{"compound": "intermetallic Au2AgSn", "space_group": "P-6m2", "method": "PET-OMat-S (machine-learned potential)", "remark": "without LO-TO splitting", "highest phonon wavenumber at q = 0 (without LO–TO splitting) [cm^-1]": 154}
{"compound": "hcp Zn", "space_group": "P63/mmc", "system": "at 8 GPa", "method": "PBEsol", "remark": "without LO-TO splitting", "highest phonon wavenumber at q = 0 (without LO–TO splitting) [cm^-1]": 183, "expt.": "Zn (hcp, P63/mmc) at ambient pressure: highest zone-centre phonon = 4.57 THz (80 K, Γ3+ mode)"}
{"compound": "rutile-type ruthenium dioxide", "method": "PBE", "remark": "without LO-TO splitting", "highest phonon wavenumber at q = 0 (without LO–TO splitting) [cm^-1]": 671, "expt.": "highest zone-centre phonon = 716 cm⁻¹ (rutile, single crystal, B2g, highest of Raman-active modes only, Raman scattering)"}
{"compound": "barium magnesium antimonide (BaMg2Sb2)", "space_group": "P-3m1", "method": "PBEsol", "remark": "without LO-TO splitting", "highest phonon wavenumber at q = 0 (without LO–TO splitting) [cm^-1]": 237}
{"compound": "titanium difluoride", "space_group": "Fm-3m", "method": "PET-OMat-S (machine-learned potential)", "remark": "without LO-TO splitting", "highest phonon wavenumber at q = 0 (without LO–TO splitting) [cm^-1]": 326}
{"compound": "marcasite iron disulfide", "method": "PBEsol", "remark": "without LO-TO splitting", "highest phonon wavenumber at q = 0 (without LO–TO splitting) [cm^-1]": 481, "expt.": "highest zone-centre phonon = 455 cm⁻¹ (Raman scattering)"}
{"compound": "Sr2ZnN2", "space_group": "I4/mmm", "method": "PBEsol", "remark": "without LO-TO splitting", "highest phonon wavenumber at q = 0 (without LO–TO splitting) [cm^-1]": 661}
{"compound": "antiperovskite SnSc3C", "method": "PBEsol", "remark": "without LO-TO splitting", "highest phonon wavenumber at q = 0 (without LO–TO splitting) [cm^-1]": 517}
{"compound": "CdSc2Se4", "space_group": "I-4", "method": "PBEsol", "remark": "without LO-TO splitting", "highest phonon wavenumber at q = 0 (without LO–TO splitting) [cm^-1]": 288}
{"compound": "wurtzite boron nitride", "method": "PBEsol", "remark": "without LO-TO splitting", "highest phonon wavenumber at q = 0 (without LO–TO splitting) [cm^-1]": 1117, "expt.": "BN (hexagonal, P63/mmc): highest zone-centre phonon = 1370 cm⁻¹ (Lorentz oscillator parameters from literature infrared data)"}
{"compound": "SbAuPdSn", "space_group": "P3m1", "method": "SevenNet-l3i5 (machine-learned potential)", "remark": "without LO-TO splitting", "highest phonon wavenumber at q = 0 (without LO–TO splitting) [cm^-1]": 150}
{"compound": "antifluorite lithium sulfide", "space_group": "Fm-3m", "method": "revPBE", "remark": "without LO-TO splitting", "highest phonon wavenumber at q = 0 (without LO–TO splitting) [cm^-1]": 388, "expt.": "highest zone-centre phonon = 373 cm⁻¹ (powder, Raman spectroscopy)"}
{"compound": "HfSiC2", "space_group": "P3m1", "method": "PET-OMAD-S (machine-learned potential)", "remark": "without LO-TO splitting", "highest phonon wavenumber at q = 0 (without LO–TO splitting) [cm^-1]": 778}
{"compound": "rock-salt sodium chloride", "system": "uniaxial strain ε = +1.6% along [110]", "method": "PBEsol", "remark": "without LO-TO splitting", "highest phonon wavenumber at q = 0 (without LO–TO splitting) [cm^-1]": 175, "expt.": "NaCl (Fm-3m): highest zone-centre phonon = 164 cm⁻¹ (film, far-infrared transmission)"}
{"compound": "hcp Hf", "space_group": "P63/mmc", "method": "PBEsol", "remark": "without LO-TO splitting", "highest phonon wavenumber at q = 0 (without LO–TO splitting) [cm^-1]": 104}
{"compound": "rutile GeO2", "space_group": "P42/mnm", "method": "PBEsol", "remark": "without LO-TO splitting", "highest phonon wavenumber at q = 0 (without LO–TO splitting) [cm^-1]": 817, "expt.": "highest zone-centre phonon = 873 cm⁻¹ (rutile-type, 300 K, micro-Raman spectroscopy)"}